{"compound": "Nb₄AlC₃ MAX phase", "method": "DFT (PBEsol)", "shear modulus (isotropic average) [GPa]": 156, "Young's modulus (isotropic average) [GPa]": 381, "orientation-averaged Poisson's ratio": 0.224, "elastic stiffness c11 [GPa]": 450, "elastic stiffness c12 [GPa]": 132, "elastic stiffness c13 [GPa]": 138, "lab value": "shear modulus 127 GPa, Young's modulus 306 GPa, Poisson's ratio 0.2 (413 MAX phase)"}
{"compound": "Zr2SnC MAX phase", "space_group": "P63/mmc", "method": "r2SCAN+D3", "shear modulus (isotropic average) [GPa]": 89.9, "Young's modulus (isotropic average) [GPa]": 223, "orientation-averaged Poisson's ratio": 0.238, "elastic stiffness c11 [GPa]": 247, "elastic stiffness c12 [GPa]": 69.4, "elastic stiffness c13 [GPa]": 97.0, "lab value": "Young's modulus 178 GPa (211 MAX phase)"}
{"compound": "face-centered cubic Pt", "method": "revPBE+D3", "shear modulus (isotropic average) [GPa]": 69.5, "Young's modulus (isotropic average) [GPa]": 193, "orientation-averaged Poisson's ratio": 0.389, "elastic stiffness c11 [GPa]": 361, "elastic stiffness c12 [GPa]": 254, "elastic stiffness c13 [GPa]": 254, "lab value": "shear modulus 64 GPa (approximate, sample dependent), Young's modulus 172 GPa (293 K), Poisson's ratio 0.39, C11 346.7 GPa (cubic, single crystal), C12 250.7 GPa (fcc, 298 K)"}
{"compound": "Ti₂GeC MAX phase", "space_group": "P6₃/mmc", "method": "BLYP", "shear modulus (isotropic average) [GPa]": 91.5, "Young's modulus (isotropic average) [GPa]": 225, "orientation-averaged Poisson's ratio": 0.228, "elastic stiffness c11 [GPa]": 258, "elastic stiffness c12 [GPa]": 75.2, "elastic stiffness c13 [GPa]": 78.4}
{"compound": "AlB2-type ScB₂", "space_group": "P6/mmm", "method": "DFT (PBE)", "shear modulus (isotropic average) [GPa]": 195, "Young's modulus (isotropic average) [GPa]": 437, "orientation-averaged Poisson's ratio": 0.120, "elastic stiffness c11 [GPa]": 497, "elastic stiffness c12 [GPa]": 49.2, "elastic stiffness c13 [GPa]": 67.4, "lab value": "Young's modulus 480 GPa (experiment quoted from Levchenko et al.)"}
{"compound": "Si2ON2", "space_group": "Cmc21", "method": "vdW-DF-cx", "shear modulus (isotropic average) [GPa]": 91.6, "Young's modulus (isotropic average) [GPa]": 215, "orientation-averaged Poisson's ratio": 0.175, "elastic stiffness c11 [GPa]": 272, "elastic stiffness c12 [GPa]": 54.4, "elastic stiffness c13 [GPa]": 37.0, "lab value": "shear modulus 100 GPa (ceramic, 99.6% dense), Young's modulus 230 GPa (ceramic, extrapolated to zero porosity, MgO additive, ultrasonic phase comparison), Poisson's ratio 0.2 (polycrystal, 100% dense, ultrasonic pulse-echo overlap and resonance)"}
{"compound": "B1 MgS", "method": "PBE+D3", "shear modulus (isotropic average) [GPa]": 58.5, "Young's modulus (isotropic average) [GPa]": 141, "orientation-averaged Poisson's ratio": 0.209, "elastic stiffness c11 [GPa]": 163, "elastic stiffness c12 [GPa]": 40.1, "elastic stiffness c13 [GPa]": 40.1}
{"compound": "V₆O₁₃", "space_group": "C2/m", "method": "PBE+U", "shear modulus (isotropic average) [GPa]": 64.4, "Young's modulus (isotropic average) [GPa]": 169, "orientation-averaged Poisson's ratio": 0.314, "elastic stiffness c11 [GPa]": 269, "elastic stiffness c12 [GPa]": 125, "elastic stiffness c13 [GPa]": 83.2}
{"compound": "rock-salt TiN", "space_group": "Fm3̄m", "method": "HSEsol", "shear modulus (isotropic average) [GPa]": 221, "Young's modulus (isotropic average) [GPa]": 542, "orientation-averaged Poisson's ratio": 0.227, "elastic stiffness c11 [GPa]": 694, "elastic stiffness c12 [GPa]": 149, "elastic stiffness c13 [GPa]": 149, "lab value": "shear modulus 192 GPa (cubic), Young's modulus 440 GPa, Poisson's ratio 0.222 (ceramic, hot isostatically pressed at 180 MPa, about 99.3% dense, vibrating discs), C11 625 GPa (cubic), C12 165 GPa (cubic)"}
{"compound": "LiGdF₄", "space_group": "I4₁/a", "method": "revPBE", "shear modulus (isotropic average) [GPa]": 29.0, "Young's modulus (isotropic average) [GPa]": 76.1, "orientation-averaged Poisson's ratio": 0.310, "elastic stiffness c11 [GPa]": 101, "elastic stiffness c12 [GPa]": 42.1, "elastic stiffness c13 [GPa]": 48.4}
{"compound": "KCN", "space_group": "Pmmn", "method": "HSE06+D3", "shear modulus (isotropic average) [GPa]": 6.16, "Young's modulus (isotropic average) [GPa]": 16.7, "orientation-averaged Poisson's ratio": 0.352}
{"compound": "NbFeSb", "space_group": "F-43m", "method": "HSE06+D3", "shear modulus (isotropic average) [GPa]": 105, "Young's modulus (isotropic average) [GPa]": 270, "orientation-averaged Poisson's ratio": 0.288, "elastic stiffness c11 [GPa]": 409, "elastic stiffness c12 [GPa]": 114, "elastic stiffness c13 [GPa]": 114}